Computed values

With PET-MAD-S 1.6 (machine-learned potential), we obtain for YBiAlN3 [Imm2] (at 4 GPa) a cell volume per atom of 13.0 Å³ per atom.
When unstrained Si3N4 (P63/m) is measured, the volume is 10.40 Å³/atom (295 K, diffraction). With PBEsol, we obtain for willemite-II Si3N4 [I-43d] (+1% biaxial strain in the (001) plane) a cell volume per atom of 9.7 Å³ per atom.
With PBE, we obtain for ordered Sn0.5Ge0.5Sc2Te4 [C222, no. 21] a cell volume per atom of 30.2 Å³ per atom.
Calculations on ordered Cd0.8Hg0.2Te [R3m, no. 160] with PET-OMat-S (machine-learned potential) yield a cell volume per atom of 36.5 Å³ per atom.
Experimentally, In (I4/mmm) has a volume of 25.49 Å³/atom (diffraction). Calculations on bcc indium metal with PET-MAD-S 1.6 (machine-learned potential) yield a cell volume per atom of 26.4 Å³ per atom.
With MACE-MPA-0 (machine-learned potential), we obtain for ordered Ba0.5Sr0.5TiO3 [Fm-3m, no. 225] (+0.75% biaxial strain in the (001) plane) a cell volume per atom of 12.8 Å³ per atom.
Calculations on LaPb2TaO6 [C2/m] (-3% biaxial strain in the (001) plane) with MACE-MPA-0 (machine-learned potential) yield a cell volume per atom of 15.5 Å³ per atom.
With PBEsol, we obtain for ordered Sc0.6Ga0.4N [C2/m, no. 12] (-2.25% biaxial strain in the (001) plane) a cell volume per atom of 10.3 Å³ per atom.
In experiments on CsPb2Cl5 (I4/mcm) at ambient pressure, the volume is 30.19 Å³/atom (223 K, diffraction). Calculations on tetragonal CsPb2Cl5 (at 1 GPa) with SevenNet-0+D3(BJ) (machine-learned potential) yield a cell volume per atom of 28.9 Å³ per atom.
Calculations on ordered Sc0.25In0.25Al0.5N [I-4, no. 82] (+1% biaxial strain in the (001) plane) with LDA yield a cell volume per atom of 12.2 Å³ per atom.
With LDA, we obtain for ordered Cs0.5Rb0.5Br4 [Pc, no. 7] a cell volume per atom of 32.3 Å³ per atom.
With PBE, we obtain for Pt3NiGe2Si2 [Pm] (+0.8% biaxial strain in the (010) plane) a cell volume per atom of 15.5 Å³ per atom.